When a sheet of CdZnCl4 in C2/m (2 layers) is calculated with PBE+D3(BJ), the cleavage energy is 0.21 J/m2.

We ran PW91 on Ti₄CN₃ in P3̄m1 and found that its density of states within about 0.4 eV of the Fermi level is 0.286 states/eV per atom.

When the (1 1 0) facet of ScAuGe (scandium gold germanide) in F4̄3m (thickness t = 8.9 Å) is calculated with GGA-PBE, the work function is 4.04 eV.

We ran TPSS on the ordered AlP₀.₆As₀.₄(112̄0) surface in R3m (thickness t = 7.9 Å) and found that its ionization potential is 5.65 eV.

We ran DFT-LDA on a neutral Ge-on-Sn antisite in Sn2GeSiO8 in C2/m (36-atom cell, from the pure elements) (remark: doubtful) and found that its formation energy is -0.19 eV.

We ran vdW-DF-cx on the (010) surface of Sc4AlN5 in Immm (8.9 Å film) and found that its electron affinity is 3.24 eV.

We ran PET-OMat-S (machine-learned potential) on a neutral Li vacancy in LiAlSn2O6 in R3 (40-atom cell, from the pure elements) and found that its formation energy is 4.76 eV.

When SrCaScVO6 in I-4 is calculated with GGA-PBE, the highest zone-centre vibration of the computed cell is 770.6 cm⁻¹.

When the (101̄1) facet of CaZn₂As₂ (calcium zinc arsenide) in P3̄m1 (thickness t = 12.9 Å) is calculated with r2SCAN+rVV10, the ionization potential is 4.92 eV.

We ran PBE+D3(BJ) on the corundum-type diindium trioxide(0001) surface in R3̄c (thickness t = 7.3 Å) (remark: doubtful: it includes the strain energy of another functional's geometry) and found that its surface energy is 1.35 J/m2.

We ran DFT-LDA on the zinc silicon nitride(112̄0) surface in R3m (thickness t = 9.1 Å) and found that its electron affinity is 4.42 eV.

We ran rev-vdW-DF2 on Cl substituting for S (site 1 of 3) in Pt4S3Se5 in P3m1 (1 in 9) and found that its substitution energy is 0.51 eV.

When the (010) surface of monoclinic HfO2 in P21/c (10.3 Å film) is calculated with GGA-PBEsol, the mean distance to the nearest neighbour is 2.025 Å, the distance between the film's outermost nuclei is 9.339 Å and the shortest distance between two atoms is 1.911 Å.

We ran r²SCAN on rock-salt lead monoselenide and found that its volume is 29.5 Å³/atom. In the lab, it shows a volume of 28.45 Å³/atom (120 K, diffraction).

When the (0 1 0) facet of HfTiNbN₃ (hafnium titanium niobium nitride) in Imm2 (thickness t = 6.5 Å) is calculated with GGA-PBEsol, the surface energy is 1.60 J/m2.

When Sb_In[0] in CuAu-ordered In₀.₅Ga₀.₅Sb (32-atom cell, chemical potentials of the pure elements) is calculated with r²SCAN (remark: doubtful: it includes the strain energy of another functional's geometry), the formation energy is 1.71 eV.

We ran PET-OMat-S+D3(BJ) (machine-learned potential) on Ru_Ti in a sheet of titanium(III) bromide (1 out of 8) and found that its substitution energy is 3.36 eV.

We ran r2SCAN+D3(BJ) on a sheet of monoclinic GeAs in C2/m (1 layer) and found that its mean distance to the nearest neighbour is 2.439 Å, its height between the outermost atoms is 5.018 Å, its lattice constant a is 3.763 Å and its lattice constant b is 21.79 Å.

When Ga3PAs2 in P63mc is calculated with GGA-PBEsol, the lattice constant a is 3.936 Å, the lattice constant c is 19.48 Å, the density is 4.954 g/cm³, the mean distance to the nearest neighbour is 2.402 Å and the shortest distance between two atoms is 2.367 Å.

We ran GGA-PBE on In3P2Sb in Pm (remark: doubtful: it includes the strain energy of another functional's geometry) and found that its formation energy is -0.14 eV/atom.

We ran r²SCAN on Hg2STe in R3m and found that its lattice constant a is 4.428 Å, its lattice constant c is 21.75 Å, its density is 7.567 g/cm³, its mean distance to the nearest neighbour is 2.638 Å and its shortest distance between two atoms is 2.547 Å.

We ran r²SCAN on the Al₂GeSiO₇(0 1 0) surface in Cm (thickness t = 11.8 Å) and found that its mean distance to the nearest neighbour is 1.706 Å, its distance between the film's outermost nuclei is 10.81 Å and its shortest distance between two atoms is 1.591 Å.

When FeSi-type osmium monosilicide in P2₁3 is calculated with HSE, the calculated band gap is 1.16 eV. In the lab, it shows a band gap of 0.34 eV (cubic).

When V_H[0] in KH₂N in P2₁/m (32-atom simulation cell) is calculated with r²SCAN (remark: doubtful), the largest spin moment on one atom is 0.606 μB.